Calculations on potassium monophosphide (KP) (P212121) with r²SCAN+rVV10 yield a mean atomic volume of 27.2 Å³/atom. Experimentally, KP (P212121) has a volume of 27.59 Å³/atom (diffraction).

Calculations on vanadyl arsenate (VAsO5) (C2) with DFT-r2SCAN yield a mean atomic volume of 19.2 Å³/atom. As measured, VAsO5 (P21/c) has a volume of 11.92 Å³/atom (298 K, diffraction).

Calculations on fcc platinum (nonmagnetic calculation) with r²SCAN+rVV10 yield a mean atomic volume of 15.1 Å³/atom. When Pt (Fm-3m) is measured, the volume is 15.08 Å³/atom (diffraction).

With DFT-r2SCAN, we obtain for RbSrI3 (Cmcm) a mean atomic volume of 46.1 Å³/atom.

Calculations on NaLiLu2(NO3)8 (P1) with HSEsol yield a mean atomic volume of 16.9 Å³/atom.

Calculations on ZrSbF7 (Cmme) with r²SCAN+rVV10 yield a mean atomic volume of 13.6 Å³/atom.

With r²SCAN+rVV10, we obtain for KNO (Imm2) a mean atomic volume of 18.8 Å³/atom.

Calculations on Co9Si (Imma) with DFT-r2SCAN yield a mean atomic volume of 11.0 Å³/atom.

Calculations on Cr8B (P63mc) with DFT-r2SCAN yield a mean atomic volume of 12.1 Å³/atom.

Calculations on La2RhSe (P63/mmc) with DFT-r2SCAN yield a mean atomic volume of 28.0 Å³/atom.

With DFT-r2SCAN, we obtain for Sc3WN5 (P-1) a mean atomic volume of 12.1 Å³/atom.

With r²SCAN+rVV10, we obtain for NiAgZnBi2 (P1) a mean atomic volume of 22.3 Å³/atom.

Calculations on Ni2Ga2O5 (I212121) with r²SCAN+U yield a mean atomic volume of 9.9 Å³/atom.

Calculations on SrZr2VN5 (Cmc21) with DFT-r2SCAN yield a mean atomic volume of 13.7 Å³/atom.

Calculations on BaSrTc2O6 (P63/mmc) with DFT-HSE06 yield a mean atomic volume of 13.4 Å³/atom.

Calculations on Ra2SiO4 (Pnma) with DFT-r2SCAN yield a mean atomic volume of 17.2 Å³/atom.